Calculated properties

PBEsol gives tin monotelluride (space group R-3m) (using the GeTe cell parameters) (remark: doubtful) a density of states within about 0.2 eV of the Fermi energy of 0.118 states/eV per atom.

r2SCAN+rVV10 gives CdI2-type tin(IV) selenide (+2.25% uniaxial deformation along [11-20]) a ΔE vs. the undeformed cell of 3.795 meV atom⁻¹ and a uniaxial normal stress (compression negative) of 2.051 GPa.

r²SCAN predicts that B<sub>2</sub>Ga<sub>3</sub>N<sub>5</sub> (space group I-4m2) has an average volume per atom of 9.0 Å3/atom.

HSE06 predicts that a sheet of SSeSn has a calculated energy band gap of 0.78 eV.

r²SCAN predicts that NaFeF3 (space group Cmcm) (spins ferromagnetic) has a net magnetization of 0.80 μB per atom.

PBE+D3 gives ordered AlP<sub>0.5</sub>Sb<sub>0.5</sub> (space group P-4m2) (-2.4% uniaxial deformation along [100]) an average volume per atom of 24.4 Å3/atom.

PBEsol predicts that F<sub>2</sub>HIn (space group P4/mmm) has a formation energy from the elements of -1.57 eV per atom.

r²SCAN gives fluorite-type titanium dihydride (+1.2% uniaxial deformation along [111]) a lowest q = 0 optical phonon frequency ν<sub>opt</sub> (minus sign if imaginary) of 1065 1/cm.

SevenNet-0 (machine-learned potential) predicts that the calcium hafnium zirconium oxide Ca<sub>2</sub>HfZrO<sub>6</sub> (space group P4/mmm) has an average volume per atom of 14.1 Å3/atom.

CHGNet 0.3.0 (machine-learned potential) gives scandium(III) oxide (space group R3m) an average volume per atom of 12.5 Å3/atom. In the lab, Sc2O3 (Ia-3) shows a volume of 11.92 Å³/atom (diffraction).

SevenNet-l3i5 (machine-learned potential) gives the magnesium lanthanum titanium oxide MgLa<sub>2</sub>TiO<sub>6</sub> (space group P4/mmm) a lowest q = 0 optical phonon frequency ν<sub>opt</sub> (minus sign if imaginary) of -114.6 1/cm.

B3LYP predicts that As<sub>4</sub>Cd<sub>2</sub>GeSi (space group I-4) has a calculated energy band gap of 1.12 eV.